{"compound": "Nb1 S2 Se2 W1", "system": "ultrathin sheet, biaxial strain ε_∥ = -0.75%", "method": "GGA-PBEsol", "mean distance to the nearest neighbour [Å]": 2.447, "height between the outermost atoms [Å]": 3.267, "shortest distance from W to its first shell of neighbours [Å]": 2.393, "longest distance from W to its first shell of neighbours [Å]": 2.535}
{"compound": "wurtzite InP", "method": "PBE+D3(BJ)", "remark": "doubtful", "mean electronic relative permittivity": 11.40, "measured": "InP (F-43m): electronic permittivity 9.6 (table mostly at 300 K)"}
{"compound": "Al1 As6 Ga6 Sb1", "space_group": "Cm", "system": "+1.6% isotropic strain within the (001) plane", "method": "GGA-PBEsol", "volume [Å³ per atom]": 24.3}
{"compound": "ordered In₀.₂₅Al₀.₇₅As", "space_group": "Amm2", "system": "-1% isotropic strain within the (010) plane", "method": "LDA", "calculated band gap [eV]": 0.99}
{"compound": "Ge1 I3 Tl1", "space_group": "P2₁/m", "method": "GGA-PBE", "mean distance from the Tl site to its 7 nearest neighbours [Å]": 3.686}
{"compound": "Zr5AsPTe4", "space_group": "R3m", "system": "-1% biaxial strain in the (0001) plane", "method": "PBE+D3(BJ)", "strain normal to the (0001) plane [%]": 0.889}
{"compound": "O4 Si1 Ti1", "space_group": "Cmmm", "method": "GGA-PBEsol", "electron effective mass [electron masses]": 0.82}
{"compound": "4H-SiC", "space_group": "P63mc", "system": "-3% biaxial strain in the (0001) plane", "method": "GGA-PBE", "calculated smallest direct gap [eV]": 3.192, "measured": "unstrained SiC (3C, F-43m): smallest direct gap 5.8 eV (X5v-X1c critical point transition, assigned with band calculation, reflectivity)"}
{"compound": "Mn1 S2", "space_group": "Fd3̄m", "method": "LDA", "spin polarisation near the Fermi level [%]": -8.50, "largest spin moment on one atom [μB]": 2.477, "measured": "Mn1 S2 (Pa-3): ordered moment 5 μB (for Mn, 4.2 K)"}
{"compound": "hexagonal Gd₂O₃", "space_group": "P3̄m1", "system": "uniaxial ε_[11̄00] = -4.5%, ε_⊥ = 0", "method": "GGA-PBEsol", "magnetic moment [μB per atom]": 2.80}
{"compound": "Os2 Re1 Si2 Y1", "space_group": "Cmmm", "method": "GGA-PBE", "lattice constant a [Å]": 5.572, "lattice constant b [Å]": 9.254, "lattice constant c [Å]": 3.843, "density [g/cm³]": 11.93, "mean distance to the nearest neighbour [Å]": 2.574, "shortest distance from Os to its first shell of neighbours [Å]": 2.478}
{"compound": "rock-salt HfN", "method": "GGA-PBE", "elastic constant C11 [GPa]": 469.6, "elastic constant C12 [GPa]": 234.6, "elastic constant C13 [GPa]": 111.3, "elastic constant C33 [GPa]": 599.8, "elastic constant C44 [GPa]": 108.9, "measured": "C11 679 GPa (rock salt), C12 119 GPa (295 K, neutron scattering), C44 150 GPa (295 K, neutron scattering)"}
{"compound": "TiVSi4", "space_group": "P2/c", "system": "-2% uniaxial strain along [100]", "method": "r²SCAN", "longest distance from Ti to its first shell of neighbours [Å]": 2.721, "mean transverse strain [%]": 0.515}
{"compound": "S2 Se2 V1 Zr1", "space_group": "P3̄m1", "method": "PBE+D3(BJ)", "magnetic moment [μB per atom]": 0.18}
{"compound": "NaLiMn2O4", "space_group": "P2", "system": "-3% uniaxial strain along [001]", "method": "HSEsol", "magnetic moment [μB per atom]": 0.00}
{"compound": "Nb1 Se4 Sn1", "space_group": "P3̄m1", "method": "PBE+D3(BJ)", "volume [Å³ per atom]": 23.1}
{"compound": "TiNbCo4", "space_group": "F-43m", "system": "-1.5% biaxial strain in the (001) plane", "method": "LDA", "calculated band gap [eV]": 0.00}
{"compound": "kyawthuite (BiSbO₄)", "space_group": "C2/c", "system": "[010]–[001] shear strain: +3.6%", "method": "PBE+D3(BJ)", "remark": "doubtful", "hole mass (harmonic mean over directions) [m_e]": 3.062}
{"compound": "C3 Nb1 W2", "space_group": "Immm", "method": "PET-OMAD-S (machine-learned potential)", "formation energy [eV per atom]": -0.08}
{"compound": "B1 GeC", "method": "r2SCAN+rVV10", "volume [Å³ per atom]": 10.3}
{"compound": "Hf5Ge3", "space_group": "P63/mcm", "system": "-1.5% biaxial strain in the (10-10) plane", "method": "PET-OMat-S (machine-learned potential)", "energy relative to the unstrained cell [meV/atom]": 6.308, "mean in-plane stress, positive in tension [GPa]": -3.517}
{"compound": "Al8 Fe4 Gd1", "space_group": "I4/mmm", "system": "-2.4% isotropic strain within the (001) plane", "method": "PBE+U", "density of states within about 0.4 eV of the Fermi level [states/eV per atom]": 0.572, "spin polarisation near the Fermi level [%]": -25.90, "largest spin moment on one atom [μB]": 6.869}
{"compound": "Mg1 O3 Zn2", "space_group": "Imm2", "system": "-2.4% uniaxial deformation along [001]", "method": "vdW-DF2", "energy relative to the unstrained cell [meV/atom]": 1.359, "uniaxial stress, positive in tension [GPa]": -1.275}
{"compound": "Ba2ScVN4", "space_group": "P4mm", "system": "-3.6% biaxial strain in the (100) plane", "method": "PET-OMAD-S (machine-learned potential)", "energy relative to the unstrained cell [meV/atom]": 14.81, "mean in-plane stress, positive in tension [GPa]": -4.682}